Simulation summary

Calculations on ordered Hf₀.₅Zr₀.₅GeO₄ [C2/m] with GGA-PBEsol yield a Debye characteristic temperature from elastic data of 523.9 K.

Calculations on Ni₂PdPtSi₄ [Pm] ((100) biaxial strain, ε = +1.2%) with GGA-PBE yield a N(E) within ~0.4 eV of E_F of 0.288 states/eV per atom.

Calculations on ordered Mg₀.₇₅Zn₀.₂₅O [Pm3̄m] (uniaxial strain ε = -4.5% along [111]) with rigid-ion Morse (force field) yield an E_strained − E_unstrained of 15.87 meV/atom and a longitudinal stress in uniaxial tension (+) or compression (−) of -11.61 GPa.

Calculations on K2NiF4-type Ca2SiO4 [I4/mmm] (+2% biaxial strain in the (110) plane) with GGA-PBEsol (remark: doubtful) yield a hole effective mass (harmonic mean over directions) of 1.072 m_0.

With GGA-PBEsol, we obtain for FeNaP₂S₇ [C2] a calculated electronic band gap of 0.00 eV.

Calculations on rock-salt PbTe [Fm-3m] (+2% uniaxial strain along [001]) with GGA-PBE yield an E_strained − E_unstrained of 4.158 meV/atom and a longitudinal stress in uniaxial tension (+) or compression (−) of 1.810 GPa.

With GGA-PBE, we obtain for SnTiBa₂O₆ [Pmm2] ((010) biaxial strain, ε = +0.5%) an effective mass of electrons of 0.36 m_0.

Calculations on Sb2B3N5 [R3m] (at 10 GPa) with GGA-PBEsol yield a N(E) within ~0.2 eV of E_F of 0.242 states/eV per atom.

With GGA-PBEsol, we obtain for ordered InTe₀.₅Se₀.₂₅S₀.₂₅ [Fmm2] (at 4 GPa) a unit-cell parameter a of 6.850 Å, a cell length b of 10.88 Å, a unit-cell parameter c of 10.71 Å, a ρ_calc of 6.872 g/cm3, a ⟨d_NN⟩ of 2.775 Å and a minimum distance from In to its nearest neighbors of 2.504 Å.

Calculations on Sb2O3 [P42/mcm] with MACE-MPA-0 (machine-learned potential) yield a heat of formation of -1.22 eV per atom. In the lab, Sb4O6 (cubic, Fd-3m) shows a formation enthalpy of -1409.2 kJ/mol (298 K).

Calculations on Co₃Mn₄YO₁₂ [Im3̄] with PBE+U yield an atomic volume of 10.2 Å³ per atom.

Calculations on HfPd4Te5Se5 [P3m1] with r2SCAN+rVV10 yield a unit-cell parameter a of 3.883 Å, a unit-cell parameter c of 26.98 Å, a ρ_calc of 7.719 g/cm3 and a ⟨d_NN⟩ of 2.651 Å.

With rev-vdW-DF2, we obtain for TiWS₃Se [P3m1] (in the unit cell of WZrS₃Se) a N(E) within ~0.2 eV of E_F of 0.354 states/eV per atom.

With SevenNet-0 (machine-learned potential), we obtain for ordered Mg₀.₂₅Hg₀.₇₅S₀.₅Se₀.₅ [Amm2] an atomic volume of 28.0 Å³ per atom.

Calculations on ordered Cd₀.₈₇₅Hg₀.₁₂₅S [Cm] ((010) biaxial strain, ε = -1%) with GGA-PBEsol yield a unit-cell parameter a of 13.33 Å, a cell length b of 8.363 Å, a unit-cell parameter c of 7.088 Å, a ρ_calc of 5.228 g/cm3, a ⟨d_NN⟩ of 2.518 Å and a minimum distance from Hg to its nearest neighbors of 2.539 Å.

Calculations on Ru₂LaNaO₆ [Imm2] with TPSS yield a N(E) within ~0.2 eV of E_F of 0.364 states/eV per atom, a spin polarization around the Fermi energy of -67.19 % and a maximum site-projected spin moment of 1.370 μB.

With LAK, we obtain for Nb [Im3̄m] a N(E) within ~0.2 eV of E_F of 1.521 states/eV per atom and an average Fermi velocity of 5.465 10⁵ m/s.

Calculations on hexagonal BaTiS3 [P63/mmc] (+0.5% uniaxial strain along [1-100]) with SevenNet-0+D3(BJ) (machine-learned potential) yield an E_strained − E_unstrained of 0.107 meV/atom and a longitudinal stress in uniaxial tension (+) or compression (−) of 0.305 GPa.

Calculations on Ni₃Li₂SbO₈ [R3̄m] with PBE+U yield a magnetic moment per atom of 0.21 μB/atom.

With GGA-PBEsol, we obtain for Bi₆YNa [P4/mmm] ((001) biaxial strain, ε = -1%) a unit-cell parameter a of 4.778 Å, a unit-cell parameter c of 10.13 Å, a ρ_calc of 9.812 g/cm3, a ⟨d_NN⟩ of 3.378 Å, a minimum distance from Y to its nearest neighbors of 3.378 Å and a distance from Y to its farthest first-shell neighbor of 3.470 Å.

Calculations on Ag₃Sb [P6₃/mmc] with PBE+D3(BJ) (remark: doubtful) yield a N(E) within ~0.2 eV of E_F of 0.178 states/eV per atom.

Calculations on GaAlNSb [Pmc21] with r²SCAN (remark: doubtful) yield a N(E) within ~0.2 eV of E_F of 0.350 states/eV per atom.

With r²SCAN, we obtain for Ga₃AlSc₂N₆ [P2/m] (in the unit cell of Sc₂AlIn₃N₆) a ⟨d_NN⟩ of 2.094 Å and an average Ga-site bond length (6 nearest neighbors) of 2.272 Å.

Calculations on CoMoSi [P6̄2m] (uniaxial strain ε = -0.75% along [112̄0]) with r²SCAN yield a calculated electronic band gap of 0.00 eV.

With LDA, we obtain for ordered Mg₀.₅Zn₀.₅Te [P3m1] ((0001) biaxial strain, ε = +2%) an E_strained − E_unstrained of 5.772 meV/atom and an average in-plane normal stress (+ tensile, − compressive) of 1.533 GPa.

With r²SCAN, we obtain for defect chalcopyrite In₂ZnSe₄ ((001) biaxial strain, ε = +0.75%) a static k value of 10.1.

With r2SCAN+rVV10, we obtain for face-centered cubic Ni an atomic volume of 10.4 Å³ per atom. As measured, it has a volume of 10.94 Å³/atom (293 K, diffraction).

With GGA-PBE, we obtain for PbHfO3 [P4mm] a ρ_calc of 9.924 g/cm3, a ⟨d_NN⟩ of 2.155 Å, a unit-cell parameter a of 4.146 Å, a unit-cell parameter c of 4.221 Å and a shortest interatomic distance involving Pb of 2.603 Å.

Calculations on ordered Ga₀.₂₅Al₀.₇₅P₀.₅As₀.₅ [Pm] (uniaxial strain ε = +1.6% along [001]) with LDA yield a calculated electronic band gap of 1.12 eV.

With GGA-PBEsol, we obtain for AlTiBi₂O₆ [Amm2] (uniaxial strain ε = -2% along [010]) a magnetic moment per atom of 0.05 μB/atom.

With MEAM (force field), we obtain for Al₃Co [Pm3̄m] (uniaxial strain ε = -1.5% along [111]) an E_strained − E_unstrained of 1.685 meV/atom and a longitudinal stress in uniaxial tension (+) or compression (−) of -2.595 GPa.

Calculations on CdCl2 [P63mc] with PBE+D3(BJ) yield a calculated direct band gap of 3.550 eV. In the lab, CdCl2 (R-3m) shows a band gap of 6.4 eV (single crystal, near-normal-incidence reflectance).